First-principles data

Compound	Space group	System	Theory	Volume per atom [Å³/atom]	measured
TaS	I4₁md	-	SCAN+rVV10	15	-
MoPt4	I4/m	-	r²SCAN	15	-
Li₂SiSe₂S	Cc	-	r²SCAN	22	-
Na₄RaP₂	R3̄m	-	r²SCAN	26	-
cuprostibite (Cu₂Sb)	-	-	MS-PBEl	16	volume = 16.28 Å³/atom (diffraction)
Mg₂BeZnSe₄	I4̄2m	-	PET-MAD-S 1.6+D3(BJ) (machine-learned potential)	23	-
Fe₃Co₄Ga	P4/mmm	-	HISS	12	-
Ga₇As₆Sb	R3m	-	PET-OMAD-S+D3(BJ) (machine-learned potential)	23	-
Au2Cu	C2/m	-	SevenNet-0 (machine-learned potential)	16	-
Pb₆HgSe₃Te₄	R3m	-	HISS	41	-
Sr₂Au₄ZnAgAl₄	C2/m	-	BEEF-vdW	22	-
Sn2PbSi5	Cm	-	LDA	24	-
RbGeH₃	P2₁/m	-	N12	19	-
WRu₅Si₄	P4/mmm	-	r²SCAN	13	-
SnF₂Cl₂	P2/c	at 4.5 GPa	optPBE-vdW	18	-
BaNb₂O₆	C2/m	-2.4% uniaxial strain along [001]	PBEsol	15	unstrained BaNb2O6 (P21/c): volume = 13.86 Å³/atom (diffraction)
BaScSn	P4/nmm	-	HISS	34	-
TiSnS₂Se₂	Pm	at 4 GPa	rVV10	22	-
ordered MgS₀.₂₅Se₀.₅Te₀.₂₅	R3m	-	HSE06	27	-
Ba₂TiSnO₆	Fm3̄m	-	vdW-DF2	15	-
Fr₂RhF₅	P4/mmm	-2% biaxial strain in the (001) plane	r²SCAN	22	-
Sc₂InYN₄	Cmmm	-	PBEsol	12	-
MoC	Cmcm	at 12 GPa	r²SCAN	11	-
YZrIr₂Al	F222	-	HSE06	20	-
Pd₄Si	Cmmm	-	vdW-DF	16	-
Nb₄V₃Mo₂	P3̄m1	-	PET-OMAD-S (machine-learned potential)	16	-
Ba₂CdSe₂F₂	P4̄m2	-	r²SCAN	25	-
Ca2Au2AsP	Cm	-	r²SCAN	22	-
Sn₂SiGe₃	P3m1	-	r²SCAN	26	-
YRhIn₂	Cmcm	+0.8% biaxial strain in the (100) plane	HSE06	22	-
CaRhCl₆	R3̄m	-	MS0	31	-
ordered Hf₀.₇₅Zr₀.₂₅Pd₂	Immm	-	PBEsol	17	-